Computed values

NiHg4 in Im-3m; PBEsol; cell volume per atom 22 Å³/atom
Se2Te2TiZr, freestanding sheet, in-plane strain: +3%, biaxial; PBE; work function 4.9 eV
CoGe2Pd3Si2 in Pm; WC; electronic DOS in a window of about ±0.2 eV centered on the Fermi energy 0.293 states/eV per atom
RuNiGe2 in P4/mmm, +1.5% biaxial strain in the (001) plane; PBE; lattice parameter along the a axis 3.099 Å; cell length c 5.714 Å; mass density 9.232 g/cm³; ⟨dNN⟩ 2.599 Å; shortest center-to-vertex distance in the Ge coordination polyhedron 2.583 Å; maximum first-shell bond length around germanium 3.099 Å
bismuth antimonide (BiSb) in P21/m; LDA; theoretical band gap 0.0 eV
HgPbSSe in P3m1; MACE-MPA-0 (machine-learned potential); formation energy -0.2 eV per atom
SnGeSb8S14 in P2/m; LDA; cell volume per atom 22 Å³/atom
aluminum phosphate (AlPO4) in I-4, under biaxial strain of -2.25% in the (001) plane; r2SCAN; lattice parameter along the a axis 4.885 Å; cell length c 7.462 Å; mass density 2.275 g/cm³; ⟨dNN⟩ 1.563 Å; shortest center-to-vertex distance in the P coordination polyhedron 1.528 Å; maximum first-shell bond length around phosphorus 1.528 Å [experimental value: unstrained AlPO4 (I-4): a = 4.85, c = 6.6 Å (diffraction); unstrained AlPO4 (phase not stated): density = 2.59 g/cm³ (288 to 298 K)]
sudburyite (palladium antimonide) in P63/mmc; PBEsol; cell volume per atom 20 Å³/atom [experimental value: volume = 20.10 Å³/atom (diffraction)]
Al2InN5Sc2 in I4/mmm; PBEsol (remark: without LO-TO splitting); highest-frequency Γ mode without LO–TO splitting 783 cm-1
AgNb in Cmmm; PBE; cell volume per atom 18 Å³/atom
NbWRu2O8 in P2/m, +1.6% biaxial strain in the (100) plane; r2SCAN; theoretical band gap 0.0 eV
RuCuAl4 in P21/m, +3% uniaxial strain along [001]; PBEsol (remark: doubtful); average transverse strain -0.777 %
Sn3Ge3Si2 in P3m1; LDA; electronic DOS in a window of about ±0.2 eV centered on the Fermi energy 0.050 states/eV per atom
VPtS2Se2 in C2/m, +3% uniaxial strain along [001]; PBE+D3(BJ); cell volume per atom 19 Å³/atom
MgPb3 in Pm-3m, using the MgIn3 cell parameters; PBE (remark: doubtful); lowest optical-branch frequency at the BZ center (negative for an imaginary mode) -141.7 cm-1
Ti3InN in Pm-3m; SevenNet-0+D3(BJ) (machine-learned potential); cell volume per atom 14 Å³/atom
Se5WZr in I4mm, under an applied pressure of 1.5 GPa; LDA (remark: doubtful); electronic DOS in a window of about ±0.2 eV centered on the Fermi energy 0.558 states/eV per atom
alpha-molybdenum trioxide; HSE06@PBE; theoretical band gap 3.3 eV [experimental value: band gap = 2.9 eV]
Al2HfO6Pb in I-42m; PBEsol; formation energy -2.7 eV per atom
trigonal tellurium in P3121, under biaxial strain of -1% in the (0001) plane; PET-MAD-S 1.6 (machine-learned potential) (remark: without LO-TO splitting); highest-frequency Γ mode without LO–TO splitting 137 cm-1 [experimental value: unstrained Te (P3221): highest zone-centre phonon = 141 cm⁻¹ (Raman at room temperature)]
InN4Sc3 in P4/mmm, ε_[100] = +2%, uniaxial; PBEsol; cell volume per atom 12 Å³/atom
C2Cd2Mo in Imm2; MACE-MPA-0 (machine-learned potential); bulk modulus B 76 GPa
CoCuMo6 in Pm-3; MACE-MPA-0 (machine-learned potential) (remark: without LO-TO splitting); highest-frequency Γ mode without LO–TO splitting 222 cm-1